Q: What does DFT (PBE) give for In₂Sc₅N₇ (space group I4/mmm) ((110)-plane biaxial strain: +2%, cell clamped out of plane)?
A: The energy difference ΔE with respect to the unstrained lattice is 11.66 meV/atom and the average of the two in-plane principal stresses (tension taken as positive) is 7.615 GPa.

Task: estimate the DFT (r2SCAN) result for AlTaSe4 (space group I41md).
Answer: ρ 6.230 g/cm³, average nearest-neighbor distance ⟨d_NN⟩ 2.502 angstrom, cell parameter a 8.645 angstrom, unit-cell edge length c 7.473 angstrom and mean bond length between the Se site and its 3 nearest neighbours 2.558 angstrom

Q: What does r2SCAN+rVV10 give for SnAgPtMn (space group F4̄3m) (in the MnPtAgGe lattice)?
A: The N(E) within ~0.2 eV of E_F is 0.282 states/eV per atom, the mean Fermi speed is 7.802 10⁵ m/s, the spin polarization ratio near the Fermi energy is -3.50 % and the maximum local spin moment is 3.953 Bohr magnetons.

Task: estimate the r2SCAN+D3(BJ) result for InTe (space group P63/mmc).
Answer: calculated min. direct gap 0.714 eV
As measured, InTe (P63/mmc) has a band gap of 1.8 eV (film, 2 layers, scanning tunnelling spectroscopy).

Q: What does DFT (r2SCAN) give for AuTe₂I (space group Pmma) ((010) plane strained biaxially by -1.5%)?
A: The largest Au–ligand distance in the first coordination shell is 2.713 angstrom and the strain perpendicular to the (010) plane is 0.812 %.

Task: estimate the DFT (PBEsol) result for CuIr (space group R3̄m).
Answer: N(E) within ~0.2 eV of E_F 1.111 states/eV per atom, mean Fermi speed 3.857 10⁵ m/s and E − E(C2/m) -373.7 meV/atom

Q: What does DFT (PBEsol) give for ordered Mg₀.₄Zn₀.₆O (space group R3m)?
A: The hole conductivity effective mass (directional harmonic mean) is 0.787 m0.

Q: What does DFT (r2SCAN) give for MgRbF₃ (space group Pm3̄m) (in the KMgF₃ lattice)?
A: The modulus of rigidity (Hill average) is 61.26 GPa, the Hill-averaged Young's modulus is 153.5 GPa, the C11 is 181.4 GPa, the C12 is 64.30 GPa and the C44 is 63.16 GPa.

Q: What does DFT (PBEsol) give for Al₂YLuO₆ (space group P4/mmm) (at 4 GPa)?
A: The ΔV/V is -1.751 %.

Task: estimate the SevenNet-0 (machine-learned potential) result for CdTe (+1.5% shear deformation between [110] and [001]) (remark: without LO-TO splitting).
Answer: highest Γ-point phonon frequency 127 cm^-1
In the lab, unstrained CdTe (F-43m) shows a highest zone-centre phonon of 141 cm⁻¹ (Raman scattering).

Task: estimate the DFT (PBE) result for ordered SnS₀.₅Se₀.₅ (space group R3̄m) ((101̄0) plane strained biaxially by -3%).
Answer: calculated VBM–CBM gap 0.00 eV

Task: estimate the DFT (PBE) result for ordered Cd₀.₅Zn₀.₅Te (space group R3m) (at 0.5 GPa).
Answer: lowest zone-center optical phonon frequency (negative if imaginary) 32.24 cm^-1